First-principles data

| compound | symmetry | theory | volume [Å³/atom] | measured |
|---|---|---|---|---|
| monoclinic sodium antimony disulfide | C2/c, No. 15 | BEEF-vdW | 25.2 | NaSbS2 (P-1): volume = 23.95 Å³/atom (diffraction) |
| TmAu₂ | I4/mmm, No. 139 | MACE-MPA-0 (a learned potential that was trained on PBE), at its own relaxed structure and not DFT's | 20.7 | volume = 19.69 Å³/atom (diffraction) |
| europium hexaboride | Pm-3m, No. 221 | HSEsol | 10.2 | volume = 10.51 Å³/atom (diffraction) |
| Mn5Si3-type Zr5Si3 | P63/mcm | DFT-PBEsol | 18.8 | volume = 18.71 Å³/atom (diffraction) |